DFT results

Q: What does GGA-PBE give for cubic MnTe (#225) (pressurized to 3 GPa)?
A: The atomic volume is 22.6 Å^3/atom.
Experiment gives MnTe (P63/mmc) at ambient pressure a volume of 25.20 Å³/atom (diffraction).

Q: What does r²SCAN give for smithsonite (ZnCO3) (remark: without LO-TO splitting)?
A: The highest optical phonon frequency at Γ is 1417 cm-1.
In the lab, ZnCO3 (R-3c) shows a highest zone-centre phonon of 1408 cm⁻¹ (powder, Raman).

Q: What does MACE-MPA-0 (machine-learned potential) give for HfZr4WN6 (Pm)?
A: The lowest zone-centre optic mode frequency (negative when imaginary) is 65.60 cm-1.

Task: estimate the PBE+U result for monoclinic LiCuMnO3 (#12).
Answer: largest atomic spin magnetic moment 3.800 Bohr magnetons

Q: What does LDA give for LiAgIn2 (F-43m) (remark: doubtful: it includes the strain energy of another functional's geometry)?
A: The enthalpy of formation is -0.16 eV/atom.

Q: What does rigid-ion Morse (force field) give for rhombohedral Mg2SnSiO6 (#146) (remark: without LO-TO splitting)?
A: The highest optical phonon frequency at Γ is 830 cm-1.

Q: What does PET-MAD-S 1.6 (machine-learned potential) give for Cr2Tl (I4/mmm) (+3% biaxial strain in the (001) plane) (remark: without LO-TO splitting)?
A: The highest optical phonon frequency at Γ is 280 cm-1.

Q: What does GGA-PBE give for GeTiO3 (Amm2) (at 4 GPa)?
A: The atomic volume is 12.1 Å^3/atom.

Task: estimate the PET-OMAD-S (machine-learned potential) result for trigonal AlBN2 (#156).
Answer: atomic volume 8.2 Å^3/atom

Q: What does GGA-PBEsol give for monoclinic YNbO4 (#14) ((001) plane strained biaxially by +2.4%)?
A: The atomic volume is 13.3 Å^3/atom.
Measurements on unstrained YNbO4 (C2/c) find a volume of 12.22 Å³/atom (diffraction).

Q: What does PBE+D3(BJ) give for tetragonal ZnPb3O4 (#99) (using the ZnSn3O4 cell parameters)?
A: The CBM effective mass is 0.45 m_e.

Task: estimate the PET-OMat-S (machine-learned potential) result for orthorhombic Y2TaNbO8 (#71).
Answer: atomic volume 13.6 Å^3/atom

Q: What does GGA-PBE give for Hf2ZrGe3N8 (P1) (on the lattice of Hf2ZrSi3N8)?
A: The calculated minimum direct band gap is 2.459 eV.

Task: estimate the PBE0@PBE result for orthorhombic SnWO5 (#31) ((010) plane strained biaxially by -1.5%).
Answer: calculated band gap 3.40 eV

Q: What does GGA-PBEsol give for monoclinic Zn3Bi2S2Cl8 (#12)?
A: The cell length a is 12.36 Å, the unit-cell parameter b is 7.188 Å, the c lattice constant is 8.983 Å, the volumetric mass density is 4.542 g/cc, the average nearest-neighbor distance is 2.541 Å and the β (conventional cell) is 118.2 degrees.

Task: estimate the SevenNet-0 (machine-learned potential) result for SiSn2GeO8 (Cmm2) (remark: without LO-TO splitting).
Answer: highest optical phonon frequency at Γ 793 cm-1